Calculated properties

Task: estimate the HSE06 result for ScPdNiGa (F-43m).
Answer: calculated VBM–CBM gap 0.00 eV

Task: estimate the WC result for the neutral ruthenium vacancy in Ti3MoRuCo (#99) (24-atom host supercell, chemical potentials taken from the elemental phases) (remark: doubtful: it includes the strain energy of another functional's geometry).
Answer: formation energy 3.23 eV

Q: What does LDA give for the neutral iridium vacancy in C15 ScIr2 (24-atom simulation cell)?
A: The density of electronic states g(E) within roughly 0.4 eV on either side of the Fermi level is 0.817 states/eV per atom.

Q: What does LDA give for a Hf2CoAu(100) slab (#11) (10.0 Å thick)?
A: The vacuum work function is 4.18 eV.

Task: estimate the r²SCAN result for YPb3 (#221).
Answer: lattice constant a 4.861 Å
Measurements on YPb3 (Pm-3m) find a = 4.823 Å (diffraction).

Q: What does vdW-DF give for the (11-20) surface of TaWN (P3m1) (6.1 Å film) (remark: doubtful: it includes the strain energy of another functional's geometry)?
A: The surface energy per unit area is 2.04 J/m².

Task: estimate the HSE06 result for In3Te (#166).
Answer: density of electronic states g(E) within roughly 0.4 eV on either side of the Fermi level 0.372 states/eV per atom

Task: estimate the MS1 result for a V2GaC MAX phase(10-10) slab (12.6 Å thick).
Answer: vacuum work function 3.89 eV

Q: What does G0W0+BSE give for KCl2 (#2)?
A: The lowest direct exciton binding energy is 2.549 eV, the optical gap (lowest bright exciton) is 4.173 eV and the n(589 nm) with excitonic effects is 1.863.

Task: estimate the HSE06 result for the (10-10) surface of YRh4Ga2Al (R-3m) (3.7 Å film).
Answer: density of electronic states g(E) within roughly 0.2 eV on either side of the Fermi level 0.341 states/eV per atom

Q: What does PBEsol+DMFT give for Mn2AuS4 (#227)?
A: The largest screened d-shell local moment in the paramagnetic phase is 2.645 Bohr magnetons and the highest instantaneous on-site magnetic moment of the d electrons is 2.987 Bohr magnetons.

Q: What does SCAN+rVV10 give for a (111)-oriented slab of Mg3Ga (ca. 12 Å thick, outermost gallium exchanged for yttrium)?
A: The density of electronic states g(E) within roughly 0.2 eV on either side of the Fermi level is 0.660 states/eV per atom.

Q: What does r²SCAN give for Si substituting for Mo in MoAs2 (C2/m) (1 in 12)?
A: The density of electronic states g(E) within roughly 0.4 eV on either side of the Fermi level is 0.385 states/eV per atom.

Task: estimate the r²SCAN+D3(BJ)-ATM result for a neutral Al-on-Rh antisite (site 1 of 2) in Rh3CuAl4 (Pmmm) (32-atom cell, from the pure elements).
Answer: formation energy 2.52 eV

Q: What does SCAN0 give for Ba2TiO4 (P21/c)?
A: The calculated max. energy gap near E_F is 6.835 eV and the calculated HOMO-LUMO energy gap ΔE_HL is 6.835 eV.

Q: What does r²SCAN give for a manganese dopant on a tungsten site in TiWCo3Al3 (#115) (1/4 substitution)?
A: The lattice constant a is 3.736 Å, the c is 7.715 Å, the average distance from the dopant site to its 12 nearest neighbors is 2.633 Å and the change in average atomic volume is -0.909 %.